| formula | symmetry | case | theory | remark | result | experiment |
|---|---|---|---|---|---|---|
| tetragonal Al2NbNi | I-4m2 | - | MACE-MPA-0 (machine-learned potential) | - | ΔHf -0.30 eV per atom | - |
| trigonal BGaSb2(11-20) surface | P3m1 | 7.9-Å-thick slab | optB88-vdW | doubtful: it includes the strain energy of another functional's geometry | surface energy γ 0.37 J m⁻² | - |
| hexagonal AlRuW | P-62m | - | PET-OMat-S (machine-learned potential) | - | C44 76.18 GPa; highest Γ-point phonon frequency of the simulation cell 446.2 cm-1 | - |
| monoclinic O4ScTa | C2/c | La_Sc, 1 of 4 replaced | r2SCAN | - | substitution energy 0.42 eV | - |
| orthorhombic CSi | Cmc21 | In_Si (site 2 of 2), +2% equibiaxial strain parallel to (11-20), In doping level 25% | PBEsol | - | a-axis lattice constant 3.193 angstrom; b 5.441 angstrom; lattice parameter c 10.28 angstrom; average distance from the dopant site to its 4 nearest neighbors 2.109 angstrom; relative variation of the volume per atom 4.091 % | - |
| monoclinic AlBGa2N2P2 | Pm | - | r2SCAN | - | nearest-neighbor distance averaged over Al atoms 1.844 angstrom; nearest-neighbor distance averaged over B atoms 1.581 angstrom | - |
| delta-HfN | - | N_i[0], 32-atom supercell, N-rich conditions | optB88-vdW | doubtful: it includes the strain energy of another functional's geometry | formation energy 2.16 eV | - |
| CuSbS2 | Pnma | (100) surface, 9.0 Å film | PBEsol | - | calculated direct gap Eg,dir 0.658 eV | bulk CuSbS2 (Pnma): smallest direct gap 1.45 eV (powder, diffuse reflectance) |
| cubic ordered Al0.875Ga0.125 | Fm-3m | - | r2SCAN | - | ΔHf 0.02 eV per atom | - |
| orthorhombic BrCrS | Pmmn | - | rVV10 | - | maximum spin magnetic moment on a single atom 2.693 μB | ordered moment 3.09 μB (orthorhombic FeOCl-type, for Cr, 1.8 K, neutron powder diffraction) |
| orthorhombic ordered Al0.75In0.25P0.25As0.5Sb0.25 | Amm2 | - | PET-OMat-S (machine-learned potential) | - | ΔHf -0.10 eV per atom | - |
| Sc2InGaO6 | Cm | neutral Ga-on-Sc antisite (site 2 of 2), 30-atom cell, from the pure elements | r2SCAN+D3(BJ)-ATM | - | formation energy 4.49 eV | - |